When TaNbAs (space group Pnma) is calculated with PBE, the cell volume per atom is 17.1 Å³ per atom.

When Bi2O2(SeO3) (space group Cmc2_1) is calculated with r2SCAN, the cell volume per atom is 15.3 Å³ per atom. In experiments on Bi2O2(SeO3) (Aem2), the volume is 15.91 Å³/atom (293 K, diffraction).

When CuC3NH4I (space group P-1) is calculated with r²SCAN+rVV10, the cell volume per atom is 12.3 Å³ per atom. When it is measured, the volume is 13.11 Å³/atom (293 K, diffraction).

When URuB4 (space group Cmmm) is calculated with PBE, the cell volume per atom is 10.1 Å³ per atom.

When Y2ZnSe4 spinel is calculated with r2SCAN, the cell volume per atom is 26.9 Å³ per atom.

When NaMnH3 (space group P4/mmm) is calculated with r²SCANh, the cell volume per atom is 10.5 Å³ per atom.

When W2CrB6 (space group Cmcm) (without spin polarization) is calculated with PBE, the cell volume per atom is 9.2 Å³ per atom.

We ran r²SCAN+rVV10 on PdTeI (space group P4_2/mmc) and found that its cell volume per atom is 29.3 Å³ per atom.